Sc4RhNi2Zn [R-3m] by SevenNet-0 (machine-learned potential) => Voigt–Reuss–Hill shear modulus 17.52 GPa, E_Hill 49.51 GPa, single-crystal elastic constant C11 121.1 GPa, single-crystal elastic constant C12 86.91 GPa, single-crystal elastic constant C13 80.64 GPa, single-crystal elastic constant C33 117.2 GPa
C7H12Cl6N6O6 [C2], P = 2 GPa by r²SCAN+D3(BJ) => lowest zone-center optical phonon frequency (negative if imaginary) 54.18 cm⁻¹
Ta2VO6 (tantalum vanadium oxide) [P42/mnm], biaxial ε_∥ = +1%, (001) plane by PBEsol (remark: not the ground state) => optical reflectance for 589 nm light 11.45 %, index of refraction at 589 nm 1.704, optical extinction coefficient at a wavelength of 589 nm 0.621, index of refraction at 193 nm 1.987, optical extinction coefficient at a wavelength of 193 nm 1.428
intermetallic Hf2Fe2In [P4/mbm], lattice fixed to that of Ti2Fe2In by PBEsol => DOS within ~0.2 eV of E_F 0.867 states/eV per atom, spin polarization near E_F -23.55 %, largest atomic spin magnetic moment 1.215 μ_B, MAE (positive for easy axis) 0.042 meV/atom, uniaxial magnetocrystalline anisotropy constant K_u (positive for easy axis) 0.458 MJ/m³, element-resolved orbital moment for the most magnetic element 0.057 μ_B
zincblende beryllium telluride, under uniaxial strain of -1.2% in the [110] direction by HSE06 => average volume per atom 22.1 A^3/atom
CdCoF5 (cadmium cobalt fluoride) [Immm], magnetic ordering: ferromagnetic by HSE06 => average volume per atom 14.4 A^3/atom
intermetallic Sc4AuCu2Ga [R-3m] by r²SCAN => single-crystal elastic constant C33 180.7 GPa, single-crystal elastic constant C44 40.75 GPa, polycrystalline Poisson's ratio ν (Hill average) 0.304, longitudinal wave velocity of the polycrystalline aggregate 4.896 km s⁻¹, transverse acoustic velocity v_T in polycrystalline form 2.597 km s⁻¹, elastic Debye temperature θ_D 329.4 K
AlB2-type TaB2 [P6/mmm], +3% biaxial strain in the (10-10) plane by PBEsol => DOS within ~0.2 eV of E_F 0.355 states/eV per atom, mean Fermi velocity ⟨v_F⟩ 8.343 10⁵ m/s, elastic strain energy 30.85 meV/atom, mean in-plane stress σ_∥ (positive = tensile) 17.31 GPa
LaZnAl2Si [I4mm] by PET-OMAD-S (machine-learned potential) => ΔH_f -0.42 eV/atom
intermetallic Nb2Sn [P63/mmc] by LDA (remark: doubtful: it includes the strain energy of another functional's geometry) => ΔH_f -0.03 eV/atom
intermetallic Zr2FeCo [P4/mmm] by EAM (force field) => single-crystal elastic constant C44 83.47 GPa, polycrystalline Poisson's ratio ν (Hill average) 0.341, longitudinal wave velocity of the polycrystalline aggregate 5.126 km s⁻¹, transverse acoustic velocity v_T in polycrystalline form 2.520 km s⁻¹, elastic Debye temperature θ_D 335.4 K
CaFeOSe [P21] by PBEsol+DMFT => calculated band gap 2.04 eV [experiment: CaFeOSe (Pnma): optical gap 1.83 eV (taking the gap as indirect, at room temperature, by optical absorption, on a single crystal)]
PbTiGeO5 [C2/c] by r²SCAN0 => calculated band gap 4.11 eV
ZrMo2O8 (zirconium molybdate) [P-3m1], P = 4.5 GPa by rev-vdW-DF2 => calculated density 4.811 g/cm³, mean NN distance 1.793 Å, shortest Mo–neighbor distance in the first coordination shell 1.722 Å, maximum distance from Mo to its first-shell neighbors 1.793 Å, volume change -20.50 % [experiment: ZrMo2O8 (phase not stated) at ambient pressure: density 3.9 g/cm³]
L12 Fe3Ga [Pm-3m], under uniaxial strain of +1% in the [110] direction by optB88-vdW+SOC => net magnetization 1.72 μB per atom
Sr2AsI [R-3m] by PET-OMat-S (machine-learned potential) => ΔH_f -1.50 eV/atom
sigma-Ta2Al [P42/mnm], biaxial ε_∥ = +2.4%, (001) plane by PBEsol => average volume per atom 17.3 A^3/atom
Hf2O [P-3m1] by SevenNet-l3i5 (machine-learned potential) => ΔH_f -1.73 eV/atom
body-centered cubic argon, P = 4 GPa by mTASK => calculated minimum direct energy gap 15.18 eV [experiment: Ar (fcc, Fm-3m) at ambient pressure: band gap 14.2 eV]
LiNbO2 [P63/mmc], +3% uniaxial strain along [1-100] by PET-OMAD-S (machine-learned potential) => elastic strain energy 10.00 meV/atom, uniaxial normal stress (compression negative) 10.88 GPa
Li2SnGeTe4 [Cm] by SevenNet-0 (machine-learned potential) => ΔH_f -0.47 eV/atom
CuV2O6 (copper metavanadate) [P-1] by PBEsol+DMFT => maximum PM-phase persistent d-shell moment 0.775 μ_B, max. d-shell μ_inst 1.451 μ_B
Ti8Fe6IrPt [I4/mmm] by WC => DOS within ~0.4 eV of E_F 0.832 states/eV per atom
ordered Pb2HgSe2.5Te0.5 [P-3m1] by r²SCAN => average volume per atom 28.2 A^3/atom